Calculated properties

1. gurimite (barium orthovanadate), +2% biaxial strain in the (0001) plane: PET-OMat-S (machine-learned potential) cell volume per atom 17 Å³ per atom [measured: unstrained Ba3V2O8 (R-3m): volume 15.70 Å³/atom (diffraction)]
2. Zr7In (space group Cmmm), at 3 GPa: DFT-PBEsol cell volume per atom 21 Å³ per atom